Simulation summary

Mg4Zr5Zn (P4/mmm) by r²SCAN -> density 4.72 g/cm³, energy above the lowest-energy combination of other phases 11 meV/atom, cohesive energy per atom 3.73 eV per atom, DOS at EF 0.66 per eV per atom
Np2BrCl7 (P1) by r2SCAN+rVV10 -> maximum local moment m_max 2.90 μB, saturation magnetic polarisation Js 0.27 T, energy gain of the FM state over the most stable alternative spin configuration 2 meV per magnetic atom
Fe3 K2 O6 Tl1 (C2/m) by r²SCAN -> computed energy band gap 1.15 eV
Au5 Cs1 K2 (P6_3/mmc) by r²SCAN -> E_form -0.31 eV per atom
Ca2 Co1 O3 (Fddd) by r2SCAN+U -> volume 12.3 Å3/atom [experiment: Ca2 Co1 O3 (Cm): volume 19.71 Å³/atom (diffraction)]
La2LuAlO6 (C2/m) by HSE06 -> computed energy band gap 5.30 eV
Ag2 Ge1 Te4 Tl2 (Fmm2) by HSE06 -> computed Eg (direct) 0.91 eV
Nb6 Sb1 Te1 (Pm-3) by r²SCAN -> modulus of rigidity (G) 92 GPa, modulus of elasticity in tension 237 GPa
N6 Ta2 Ti3 (I-4m2) by PBEsol -> net magnetic moment μ 0.00 Bohr magnetons per atom
Ge2 O6 Sn1 (P4_2/mnm), temperature: 1600 by PET-MAD, by classical dynamics at 300 K -> linear thermal expansivity at room temperature by molecular dynamics using a universal machine-learned force field 8.1 ×10⁻⁶ K⁻¹
ordered Hg0.5Cd0.5P2N4 (C2) by r²SCAN -> modulus of rigidity (G) 74 GPa, modulus of elasticity in tension 193 GPa
As1 Co1 Mn1 O6 (P4_2nm) by PBE -> maximum local moment m_max 2.26 μB, saturation magnetic polarisation Js 0.00 T, energy gain of the FM state over the most stable alternative spin configuration -11 meV per magnetic atom
Hg2 O7 Te2 (Imm2) by r2SCANh -> computed Eg (direct) 1.54 eV, bandgap calculated with spin–orbit coupling (SOC) 1.32 eV, density 8.56 g/cm³, energy above the lowest-energy combination of other phases 91 meV/atom
Li3 S4 Ta1 (I-42m) by HSE06 -> computed energy band gap 3.81 eV
Au4 I5 Tl1 (Cmm2) by HSE06 -> computed energy band gap 1.73 eV
L10 Ni2FeGa by PBE -> density 8.52 g/cm³, energy above the lowest-energy combination of other phases 40 meV/atom, cohesive energy per atom 4.48 eV per atom, DOS at EF 0.66 per eV per atom
Li2ZnGe (P63/mmc) by r²SCAN -> computed energy band gap 0.00 eV
Fe1 O7 Sn1 Y2 (Imma) by r2SCAN+U -> density 5.79 g/cm³, energy above the lowest-energy combination of other phases 34 meV/atom, DOS at EF 0.15 per eV per atom
B1 F4 Rb1 (Pnma) by r²SCAN -> density 3.15 g/cm³, energy above the lowest-energy combination of other phases -299 meV/atom, cohesive energy per atom 5.00 eV per atom
Ga2 Mn3 O8 (C2/m) by r²SCAN -> E_form -2.05 eV per atom
Ni3 Zn1 (Pm-3m), transition: Curie by PBE force theorem, mean field -> mean-field TC from force-theorem exchange parameters 221 K
Ac1 O6 Ra2 Ta1 (C2/m) by r2SCANh -> net magnetic moment μ 0.00 Bohr magnetons per atom
Co1 Li2 O4 Tc1 (C2), double counting: following, kelvin: 600 by PBEsol+DMFT at 600 K, paramagnetic -> largest long-lived local moment along one axis in paramagnetic DMFT 2.8 μB, largest DMFT instantaneous local moment m_inst along the spin quantisation axis 2.87 μB
Cs1 Cu2 I3 (Cmcm) by r²SCAN -> volume 35.7 Å3/atom [experiment: volume 34.94 Å³/atom (diffraction)]
Ba2LaRuO6 (R-3) by r²SCAN -> density 6.46 g/cm³, energy above the lowest-energy combination of other phases -31 meV/atom, cohesive energy per atom 5.79 eV per atom
Ba1 O4 W1 (I4_1/amd) by r²SCAN -> incompressibility 57 GPa [experiment: Ba1 O4 W1 (scheelite, I41/a): bulk modulus 57 GPa (powder x-ray diffraction under pressure)]
As4 Co3 Li5 (P-42m) by r²SCAN -> density 4.73 g/cm³, energy above the lowest-energy combination of other phases 56 meV/atom, cohesive energy per atom 3.28 eV per atom, DOS at EF 0.46 per eV per atom
Pa (R-3m) by optB86b-vdW -> volume 24.6 Å3/atom [experiment: Pa (I4/mmm): volume 24.94 Å³/atom (diffraction)]
Ba2 Ge1 P4 (I-42d) by r²SCAN -> volume 26.9 Å3/atom
F6 Fe1 Li1 Mg1 (Pc) by r2SCAN+U -> volume 11.2 Å3/atom
Fe2Si (P-3m1) by r²SCAN -> density 7.33 g/cm³, cohesive energy per atom 4.87 eV per atom, DOS at EF 0.27 per eV per atom [experiment: Fe2Si (phase not stated): density 7 g/cm³]
Cr2 Mn1 O6 (P4_2/mnm) by r2SCAN+U -> net magnetic moment μ 0.78 Bohr magnetons per atom